Calculations on SeV2 (space group P4/nmm, tetragonal) with r2SCAN+rVV10 (remark: the magnetic order is undecided) yield a largest atomic moment of 0.79 μB, a magnetisation of 0.00 T and a size of the spin polarisation at Fermi level of 0.00 %.
With r²SCAN, we obtain for C2Er2FeNi (space group P4_2/mmc, tetragonal) (remark: 4f moments left out) a largest atomic moment of 1.80 μB, a magnetisation of 0.00 T, a size of the spin polarisation at Fermi level of 0.00 % and a lead of parallel spins over the best other order of -40 meV per magnetic atom.
Calculations on Cr2S3 (space group R-3c, rhombohedral) with r2SCAN+rVV10 yield a largest atomic moment of 2.77 μB, a magnetisation of 0.83 T and a lead of parallel spins over the best other order of 20.8 meV per magnetic atom. Experiment gives Cr2S3 (hexagonal) an ordered moment of 2.1 μB (for Cr, neutron diffraction).
With r²SCAN, we obtain for AlCr4 (space group R-3m, rhombohedral) a largest atomic moment of 2.48 μB, a magnetisation of 0.00 T and a lead of parallel spins over the best other order of -300 meV per magnetic atom.
Calculations on GeScV2 (space group P4/mmm, tetragonal) with r²SCAN yield a largest atomic moment of 1.95 μB, a magnetisation of 0.00 T, a size of the spin polarisation at Fermi level of 0.00 % and a lead of parallel spins over the best other order of -201 meV per magnetic atom.
Calculations on MnPd2 (space group P4/mmm) with r²SCAN yield a largest atomic moment of 4.06 μB, a magnetisation of 0.00 T, a size of the spin polarisation at Fermi level of 0.00 % and a lead of parallel spins over the best other order of -192 meV per magnetic atom. Measurements on MnPd2 (orthorhombic, Pnma) find an ordered moment of 4 μB (powder, for Mn, sample with 32 at% Mn, neutron diffraction).
With r2SCAN+U, we obtain for ε-OTi a largest atomic moment of 0.56 μB, a magnetisation of 0.00 T, a size of the spin polarisation at Fermi level of 0.00 % and a lead of parallel spins over the best other order of -23 meV per magnetic atom.
With r2SCAN+rVV10, we obtain for CuMnOSe (space group P-3m1, trigonal) a largest atomic moment of 3.76 μB, a magnetisation of 0.00 T, a size of the spin polarisation at Fermi level of 0.00 % and a lead of parallel spins over the best other order of -37 meV per magnetic atom.
With r²SCAN, we obtain for As2Fe2Pd (space group I4/mmm, tetragonal) (remark: the magnetic order is undecided) a largest atomic moment of 2.31 μB, a magnetisation of 0.63 T, a size of the spin polarisation at Fermi level of 20 % and a lead of parallel spins over the best other order of 3 meV per magnetic atom.
With r²SCAN, we obtain for CuCdO2 (space group I41/amd) a largest atomic moment of 0.61 μB, a magnetisation of 0.00 T and a lead of parallel spins over the best other order of -30 meV per magnetic atom.
With r²SCAN, we obtain for AlCuHg3O5 (space group P2_1, monoclinic) a largest atomic moment of 0.60 μB, a magnetisation of 0.00 T and a lead of parallel spins over the best other order of -26 meV per magnetic atom.
With r2SCAN+rVV10, we obtain for AuMnNbS4 (space group P2/m, monoclinic) a largest atomic moment of 3.94 μB, a magnetisation of 0.37 T, a size of the spin polarisation at Fermi level of 83 % and a lead of parallel spins over the best other order of 7 meV per magnetic atom.
Calculations on FeB-type BMn with r²SCAN yield a largest atomic moment of 2.15 μB, a magnetisation of 1.46 T, a size of the spin polarisation at Fermi level of 27 % and a lead of parallel spins over the best other order of 114 meV per magnetic atom. In the lab, it shows a saturation moment per atom of 0.9153 μB (polycrystal, 96.2% dense, 5 K, SQUID magnetometry).
With HSE, we obtain for MnFeF5 (space group C2/c) a largest atomic moment of 4.16 μB, a magnetisation of 0.00 T and a lead of parallel spins over the best other order of -73 meV per magnetic atom.
Calculations on Mn2RhTi (space group P4/mmm, tetragonal) with r²SCAN yield a largest atomic moment of 4.13 μB, a magnetisation of 0.14 T, a size of the spin polarisation at Fermi level of 11 % and a lead of parallel spins over the best other order of -209 meV per magnetic atom.
Calculations on N4NiWZr (space group Pnma, orthorhombic) with r²SCAN yield a largest atomic moment of 1.48 μB, a magnetisation of 0.00 T and a lead of parallel spins over the best other order of -18 meV per magnetic atom.
With r²SCAN, we obtain for CoSi (space group Pnma, orthorhombic) a largest atomic moment of 0.71 μB, a magnetisation of 0.00 T and a lead of parallel spins over the best other order of -31 meV per magnetic atom.
With r2SCAN+rVV10, we obtain for Te2V3 (space group I4/mmm, tetragonal) a largest atomic moment of 1.40 μB, a magnetisation of 0.10 T, a size of the spin polarisation at Fermi level of 5 % and a lead of parallel spins over the best other order of -21 meV per magnetic atom.
With r²SCAN, we obtain for CaCu3Ge4O12 (space group Im-3, cubic) a largest atomic moment of 0.68 μB, a magnetisation of 0.19 T and a lead of parallel spins over the best other order of 1 meV per magnetic atom. In experiments on CaCu3Ge4O12 (Im-3), the ordered moment is 1.1 μB (polycrystal, for Cu, 5 K, SQUID saturation magnetization per Cu).
With r2SCAN+rVV10, we obtain for CrK2Se3 (space group C2/c, monoclinic) (remark: the magnetic order is undecided) a largest atomic moment of 2.22 μB, a magnetisation of 0.14 T and a lead of parallel spins over the best other order of 3 meV per magnetic atom.
With r2SCAN+rVV10, we obtain for Zn2InCrS5 (space group P3m1) (remark: the magnetic order is undecided) a largest atomic moment of 2.89 μB, a magnetisation of 0.19 T and a lead of parallel spins over the best other order of 0.0 meV per magnetic atom.
Calculations on AsFePd2Zn (space group P4/nmm, tetragonal) with r²SCAN yield a largest atomic moment of 2.83 μB, a magnetisation of 0.00 T, a size of the spin polarisation at Fermi level of 0.00 % and a lead of parallel spins over the best other order of -155 meV per magnetic atom.
Calculations on Ag2CuF6 (space group P2/m, monoclinic) with r²SCAN yield a largest atomic moment of 1.03 μB, a magnetisation of 0.00 T and a lead of parallel spins over the best other order of -43 meV per magnetic atom.
With r2SCAN+rVV10, we obtain for Co2NbTe6 (space group P-3m1, trigonal) (remark: the magnetic order is undecided) a largest atomic moment of 0.60 μB, a magnetisation of 0.00 T, a size of the spin polarisation at Fermi level of 0.00 % and a lead of parallel spins over the best other order of -1 meV per magnetic atom.